Simulation summary

We ran DFT (r2SCAN) on ScIrFeGa in F-43m and found that its net magnetization is 0.54 μ_B/atom.

When GaCo2Y3 in P4/mmm, tetragonal (-2.25% biaxial strain in the (001) plane) is calculated with HSE03, the net magnetization is 0.25 μ_B/atom.

When Na2RuCl6 in R-3 (on the lattice of Na2RuBr6) is calculated with DFT (LDA), the net magnetization is 0.22 μ_B/atom.

We ran DFT-PBEsol on FeVO4 in F222 and found that its net magnetization is 0.00 μ_B/atom.

We ran PBEsol+U on wolframite-type nickel molybdate (-3% biaxial strain in the (001) plane) (remark: not the ground state) and found that its net magnetization is 0.33 μ_B/atom.

We ran HSE06+D3(BJ) on chromium silicon telluride (CrSiTe3) in R-3, rhombohedral (+0.8% uniaxial strain along [1-100]) and found that its net magnetization is 0.60 μ_B/atom. As measured, unstrained CrSiTe3 (layered van der Waals honeycomb, R-3) has a saturation moment per atom of 0.6 μB (single crystal, 2 K, isothermal magnetization).

When FeCr2SnO6 in R3 is calculated with AM05, the net magnetization is 0.20 μ_B/atom.

When Fe2Pb2OS2F2 in I4/mmm, tetragonal (-3% biaxial strain in the (001) plane, other dimensions held) is calculated with BEEF-vdW, the net magnetization is 0.85 μ_B/atom.

When GaIr3YGd in R3m, rhombohedral is calculated with DFT-PBEsol, the net magnetization is 1.17 μ_B/atom.

We ran hybrid DFT (HSE06) on PtPdCo2Ni2 in Imm2 and found that its net magnetization is 1.17 μ_B/atom.

When CuCoZnGa in F-43m is calculated with AM05, the net magnetization is 0.05 μ_B/atom.

When Mn2PrSiGe in Cmcm, orthorhombic is calculated with hybrid DFT (HSE06) (remark: doubtful), the net magnetization is 1.87 μ_B/atom.